Calculated properties

Calculations on Sn₄S₂SeTe in Pm with rev-vdW-DF2 yield a CBM effective mass of 0.23 mₑ.
Calculations on CaGe₂O₅ in P1̄ (+3% uniaxial strain along [010], other dimensions held) with PET-OMAD-S+D3(BJ) (machine-learned potential) yield an E_strain of 7.666 meV per atom and a uniaxial stress (tension positive) of 7.217 GPa.
Calculations on ZrPtS₄ in P2/m (-4.5% biaxial strain in the (100) plane, other dimensions held) with DFT-LDA yield a calculated band gap of 0.00 eV.
Calculations on AlSbP₂Br₂ in P2/m (at 3 GPa) with PBE+D3(BJ) yield a N(E) within ~0.2 eV of EF of 0.224 states/eV per atom.
With MACE-MPA-0 (machine-learned potential), we obtain for HfSi₂N₄ in P2₁/m a cell volume per atom of 12.3 A^3/atom.
With revPBE, we obtain for Mo₂Re₂ZnAl in Cm a N(E) within ~0.2 eV of EF of 0.555 states/eV per atom.
In the lab, YCoGa5 (P4/mmm) shows a band gap of 0 eV (a metal, no gap). With DFT (PBE), we obtain for YCoGa₅ in P4/mmm a calculated band gap of 0.00 eV.
Calculations on BaCd₃Se₄ in Pm3̄m with PET-OMat-S (machine-learned potential) yield a cell volume per atom of 28.0 A^3/atom.